## Au3 Ir1 (Pm-3m, #221)
WC results
atomic volume: 16.6 Å³ per atom

## B2 CoGa, -1% strain applied along the [001] axis
PBEsol results
atomic volume: 11.6 Å³ per atom
measured: unstrained CoGa (Pm-3m): volume 11.98 Å³/atom (diffraction)